Simulation summary

According to LDA, Ag1 As1 O4 Zn1 (space group I-4, No. 82) has a mean electronic relative permittivity of 3.861 and a long-wavelength refractive index (mean over directions) of 1.965.

According to HSE03, rock salt SnSe(1 1 0) surface (film thickness 12.6 Å) has an electron affinity of 3.94 eV. Experiment gives SnSe (orthorhombic (GeS-type, Pnma)) an electron affinity of 4.03 eV ((100) face, photoemission plus optical absorption).

According to OFR2, a neutral Cu antisite on the Pd site (8-fold site) in Ag1 Cu2 Pd3 (space group P4/mmm, No. 123) (24-atom cell, μ_i = μ_i(pure element)) (remark: doubtful: it includes the strain energy of another functional's geometry) has a formation energy of 0.04 eV.

According to HSE12s, NbW3 (space group P42/mmc) has a density of states within about 0.4 eV of the Fermi level of 0.533 states/eV per atom.

At the LDA level, CaFe2Si2 (space group I4/mmm) shows a density of states within about 0.4 eV of the Fermi level of 0.911 states/eV per atom, a spin polarisation near the Fermi level of -46.09 % and a largest spin moment on one atom of 1.276 μB.

According to MS-B86bl, a Hg atom occupying a Mg lattice site in ordered Mg₀.₂₅Cd₀.₂₅Zn₀.₅Se (space group Pmm2, No. 25) (1 out of 4) (remark: doubtful: it includes the strain energy of another functional's geometry) has a substitution energy of 2.25 eV.

According to SOGGA, Cd1 Pb3 Te4 (space group R-3m, No. 166) (remark: doubtful: it includes the strain energy of another functional's geometry) has a formation energy of -0.30 eV/atom.

According to BLYP, Au1 Bi1 Pd1 Sn1(11-20) surface (space group P3m1, No. 156) (film thickness 4.3 Å) has a work function of 3.54 eV.

At the PBEsol level, B1 Bi2 Pd6(1 1 1) surface (space group Fm-3m, No. 225) (film thickness 19.3 Å) shows a work function of 4.60 eV.

At the r2SCAN+D3(BJ) level, La1 Lu1 O3(10-11) surface (space group R-3, No. 148) (film thickness 9.6 Å) shows an ionization energy of 4.02 eV.

At the PBEsol level, Fe1 Mn1 Ta2(1 1 0) surface (space group P4/mmm, No. 123) (film thickness 8.6 Å) shows a net magnetic moment of 0.01 μB/atom.

According to r2SCAN+SOC, Pd2 Si2 Y1(1 0 0) surface (space group I4/mmm, No. 139) (film thickness 10.2 Å) has a surface energy of 1.68 J/m2.

At the PET-OMat-S (machine-learned potential) level, Ag1 Ga1 S1 Te1 (space group I2₁2₁2₁, No. 24) shows a shear modulus (Hill average) of 14.02 GPa, a Young's modulus (Hill average) of 37.98 GPa, a Poisson's ratio (Hill average) of 0.354, a longitudinal speed of sound in a polycrystal of 3.437 km/s, a transverse speed of sound in a polycrystal of 1.632 km/s and an elastic Debye temperature of 183.1 K.

According to r2SCAN, Eu1 Rb1 S2(11-20) surface (space group R-3m, No. 166) (film thickness 4.1 Å) has a largest spin moment on one atom of 6.139 μB.

According to HISS, Ru2 Ta3 W1(0 0 1) surface (space group Imma, No. 74) (film thickness 20.1 Å) has a density of states within about 0.2 eV of the Fermi level of 0.328 states/eV per atom.

According to PBEsol, B20 PtAl (space group P2₁3, No. 198) has a Poisson's ratio (Hill average) of 0.324, a longitudinal speed of sound in a polycrystal of 4.928 km/s, a transverse speed of sound in a polycrystal of 2.515 km/s and an elastic Debye temperature of 344.6 K.

According to PET-OMat-S (machine-learned potential), the (101) surface of IrCo4Al5 (space group P4/mmm) (11.2 Å film) has a surface energy of 2.58 J/m2.

According to r2SCAN, a Ta atom occupying a Nb lattice site in A15 Nb₃Al (1 out of 24) has a lattice constant a of 5.180 Å, a mean distance from the doped site to its 14 nearest neighbours of 2.999 Å and a change in volume per atom of 0.060 %.

At the HSEsol level, SrCrMn2F8 (space group Cmmm) (remark: not the ground state) shows a calculated band gap of 2.73 eV.

At the LDA level, Ni5 Pt1 (space group P4/mmm, No. 123) shows a density of states within about 0.2 eV of the Fermi level of 1.760 states/eV per atom, a spin polarisation near the Fermi level of -73.10 % and a largest spin moment on one atom of 0.652 μB.

According to HSE06, Y substituting for Sc (site 2 of 3) in B-type Sc2O3 (space group C2/m) (1 in 18) (remark: doubtful: it includes the strain energy of another functional's geometry) has a substitution energy of 0.06 eV.

According to SCAN+rVV10, W substituting for Pb in PbSe2 (space group I4/mcm) (1 in 8) has a calculated gap between filled and empty levels of 0.000 eV.

According to PBEsol, a neutral La vacancy in LaAg5 (space group F-43m) (24-atom cell) has a density of states within about 0.4 eV of the Fermi level of 0.470 states/eV per atom.

According to PBEsol, a Fe atom occupying a Ru lattice site in Al5 Co1 Ni2 Ru2 (space group P4/mmm, No. 123) (1 out of 8) (remark: doubtful) has a substitution energy of 0.65 eV.